Computed values

DFT (PBEsol) gives the (010) surface of MoInO₄ (molybdenum indium oxide) [Cmmm] (13.6 Å thin film) (remark: doubtful: the cell isn't fully relaxed) a surface energy per unit area of 0.6 J/m^2.

DFT (r2SCAN) gives zinc replacing lithium (Zn_Li) in Li₃SrTa₄O₁₂ (lithium strontium tantalum oxide) [Im3̄] (1 out of 6) an energy of substitution of 3.4 eV.

N12 gives Li substituting for Ga (site 1 of 3) in Sr2Pd3AuGa4 [P-4m2] (1 in 16) (remark: doubtful: it includes the strain energy of another functional's geometry) an energy of substitution of 0.6 eV.

DFT-LDA predicts that CaNiSi₂ (calcium nickel silicide) [P6₃/mmc] has an average DOS within approximately ±0.2 eV of the Fermi level of 0.314 states/eV per atom.

DFT (r2SCAN) gives the (112̄0) surface of BaCa₂Zn₂Ga₂ intermetallic [R3̄m] (6.8 Å thin film) a surface energy per unit area of 0.8 J/m^2.

r²SCAN+rVV10+SOC gives a two-dimensional crystal of TaMoSe₄ (tantalum molybdenum selenide) [Pmma] (3L) a work function of 5.6 eV.

DFT (PBEsol) predicts that the (110) surface of MnRhTe (manganese rhodium telluride) [F4̄3m] (6.4 Å thin film) has an avg. NN distance r_NN of 2.557 angstrom, a distance between the top and bottom atomic planes of the slab of 4.603 angstrom and a minimum distance between any two atoms of 2.467 angstrom.

hybrid DFT (HSE06) gives the (110) surface of TaMo intermetallic [P4mm] (9.0 Å thin film) (remark: doubtful: it includes the strain energy of another functional's geometry) a surface energy per unit area of 3.0 J/m^2.

r²SCAN+SOC gives the (101) surface of Zr₂TiGe₂ (zirconium titanium germanide) [P4/mbm] (11.6 Å thin film) an average DOS within approximately ±0.2 eV of the Fermi level of 0.909 states/eV per atom.

hybrid DFT (HSE06) predicts that the (11-20) surface of RuIrNi2Al4 [R-3m] (10.4 Å film) has a work function of 5.0 eV.

hybrid DFT (HSE06) gives gold replacing palladium (Au_Pd) (site 1 of 2) in MgPd₂Cu intermetallic [I4/mmm] (1 out of 16) (remark: doubtful: it includes the strain energy of another functional's geometry) an energy of substitution of 0.6 eV.

DFT (r2SCAN) predicts that the (100) surface of WMoCr intermetallic [P4/nmm] (6.1 Å thin film) has an average DOS within approximately ±0.2 eV of the Fermi level of 1.049 states/eV per atom.

DFT-LDA gives the (010) surface of IrAl₃ intermetallic [Cmcm] (9.5 Å thin film) (remark: doubtful: it includes the strain energy of another functional's geometry) a surface energy per unit area of 1.8 J/m^2.

PET-MAD-S 1.6 (machine-learned potential) predicts that bromine replacing selenium (Br_Se) in Cu₂HgSnSe₂Te₂ [C2] (1 out of 8) has an energy of substitution of 0.1 eV.

hybrid DFT (HSE06) gives Pt₄AgPdGe₂ (platinum silver palladium germanide) [Cm] a cell volume per atom of 15 Å3/atom.

hybrid DFT (HSE06) gives the (10-10) surface of Pd6InBi2 [P-62m] (6.5 Å film) a computed band gap E_g of 0.0 eV.

DFT-LDA gives full-Heusler Co₂FeSi an average DOS within approximately ±0.4 eV of the Fermi level of 1.238 states/eV per atom, a DOS spin polarization near E_F of -64.97 % and a largest local spin magnetic moment μ_spin of 2.461 Bohr magnetons. In experiments on it, the ordered moment is 2.6 μB (L2_1 full Heusler, for Fe, 300 K, XMCD at L2).

M06-2X gives a neutral nickel interstitial (Niᵢ) in NiSO₄ [Cmcm] (36 atoms per supercell) (remark: not the ground state) a total spin magnetic moment of the cell of 12 Bohr magnetons and a largest local spin magnetic moment μ_spin of 1.817 Bohr magnetons.

rev-vdW-DF2 predicts that Sn₄SbAs₃S₂Te₈ [Cm] has a cell volume per atom of 29 Å3/atom.

AM05 predicts that LaZnHfAs₃ (lanthanum zinc hafnium arsenide) [P2₁/m] has an average DOS within approximately ±0.4 eV of the Fermi level of 0.151 states/eV per atom.

DD-RSH-CAM gives Au substituting for Y in YVO4 [I41/amd] (1 in 6) a computed E_gap (HOMO-LUMO) of 3.195 eV.

MACE-MPA-0+D3(BJ) (machine-learned potential) predicts that SrSnTeO6 [P312] has a stiffness matrix element C44 of 35.72 GPa, a ν_VRH of 0.291, a polycrystalline longitudinal sound velocity of 5.241 km s⁻¹, a polycrystalline transverse sound velocity of 2.848 km s⁻¹ and a θ_D from the mean sound velocity of 384.5 K.

DFT (PBEsol) gives Pt substituting for Cu in Au2CuIn2Sn [P-4m2] (1 in 4) an energy of substitution of -0.3 eV.

MACE-MPA-0 (machine-learned potential) gives the (010) surface of Pb3SnS4 [C2/m] (10.4 Å film) a surface energy per unit area of 0.3 J/m^2.